{"formula": "Sr2NBr", "sg": "R-3m", "xc": "PBE", "density [g/cm³]": 4.47, "energy above competing phases [meV/atom]": -150, "cohesive energy [eV/atom]": 3.76}
{"formula": "K3CrF6", "sg": "Fm-3m", "experiment": "K3CrF6 (phase not stated): formation enthalpy -2977 kJ/mol", "xc": "r2SCAN+U+rVV10", "formation energy [eV per atom]": -3.10}
{"formula": "KU2O6", "sg": "P4/nmm", "xc": "r2SCAN+U", "density [g/cm³]": 6.69, "energy above competing phases [meV/atom]": 32}
{"formula": "EuPdIn4", "sg": "Cmcm", "xc": "r²SCAN", "largest atomic moment [μB]": 6.85, "magnetisation [T]": 0.00, "size of the spin polarisation at Fermi level [%]": 0.0, "lead of parallel spins over the best other order [meV per magnetic atom]": -9}
{"formula": "LiNiPO4·3H2O", "sg": "P3", "case": "compare: mixture", "xc": "PBEsol against the same mixture", "energy in PBEsol above the mixture of its competing phases [meV per atom]": 30}
{"formula": "Cu2NiSn3S8", "sg": "R-3m", "experiment": "Cu2NiSn3S8 (cubic, Fd-3m): density 4.85 g/cm³ (calculated from X-ray cell)", "xc": "r²SCAN", "density [g/cm³]": 4.83, "energy above competing phases [meV/atom]": -33, "cohesive energy [eV/atom]": 3.78}
{"formula": "CsAgF4", "sg": "C2/m", "xc": "r²SCAN", "formation energy [eV per atom]": -1.89}
{"formula": "Cs2CeCl6", "sg": "P-3m1", "xc": "r2SCAN+rVV10", "density [g/cm³]": 3.60, "energy above competing phases [meV/atom]": -90, "cohesive energy [eV/atom]": 3.96}
{"formula": "BiOCl", "sg": "P4/ncc", "experiment": "BiOCl (amorphous): density 7.72 g/cm³ (288 K)", "xc": "r2SCAN+rVV10", "density [g/cm³]": 6.94, "energy above competing phases [meV/atom]": 36, "cohesive energy [eV/atom]": 3.70}
{"formula": "Na2TlGaSe4", "sg": "I-4", "xc": "r2SCAN+rVV10", "net magnetic moment [μB per atom]": 0.00}
{"formula": "MgGe(BO3)2", "sg": "P2/c", "xc": "r²SCAN", "density [g/cm³]": 4.12, "energy above competing phases [meV/atom]": 50, "cohesive energy [eV/atom]": 5.93}
{"formula": "BaSeF", "sg": "P2_1/c", "xc": "HSE06", "calculated band gap [eV]": 2.21}
{"formula": "Li5BiI4", "sg": "P2_1/m", "xc": "r2SCAN+D4", "density [g/cm³]": 3.92, "energy above competing phases [meV/atom]": 74}
{"formula": "K2HfAs2", "sg": "Ibam", "xc": "r2SCAN+rVV10", "density [g/cm³]": 4.09, "energy above competing phases [meV/atom]": 24, "cohesive energy [eV/atom]": 3.75}
{"formula": "EuGaPO4", "sg": "P2_1/m", "xc": "r²SCAN", "volume [Å³ per atom]": 16.5}
{"formula": "Ag5CrCl8", "sg": "Cmmm", "xc": "r2SCAN+U", "remark": "the magnetic order is undecided", "largest atomic moment [μB]": 2.77, "magnetisation [T]": 0.00, "lead of parallel spins over the best other order [meV per magnetic atom]": 0.0}
{"formula": "LiZnN", "sg": "F-43m", "experiment": "band gap 1.98 eV (photoacoustic spectroscopy)", "xc": "HSE06", "calculated least direct gap [eV]": 1.90}
{"formula": "BaHg2ZnSe4", "sg": "I222", "xc": "r2SCAN+rVV10", "volume [Å³ per atom]": 27.9}
{"formula": "perovskite-type DyRh3B", "experiment": "volume 14.48 Å³/atom (diffraction)", "xc": "r²SCAN", "volume [Å³ per atom]": 14.5}
{"formula": "YCo3H2", "sg": "R-3m", "xc": "r²SCAN", "formation energy [eV per atom]": -0.20}
{"formula": "KSmPdO3", "sg": "C2/m", "xc": "PBE", "density [g/cm³]": 6.01, "energy above competing phases [meV/atom]": 23}
{"formula": "Ti3ZnSb2", "sg": "P-4m2", "xc": "r²SCAN", "bulk modulus [GPa]": 111}
{"formula": "SrTi2O2F4", "sg": "I4/mmm", "case": "double counting: following, kelvin: 600", "xc": "PBEsol+DMFT at 600 K, paramagnetic", "paramagnet's gap by DMFT [eV]": 0.0, "mass enhancement by DMFT": 1.8, "electronic heat capacity coefficient γ by DMFT, per formula unit [mJ/(mol K²)]": 14.7, "paramagnet's largest lasting local moment along one axis by DMFT [μB]": 0.3, "largest instantaneous local moment along one axis by DMFT [μB]": 1.30}
{"formula": "CdNi3S4", "sg": "Pm-3n", "xc": "r²SCAN", "net magnetic moment [μB per atom]": 0.00}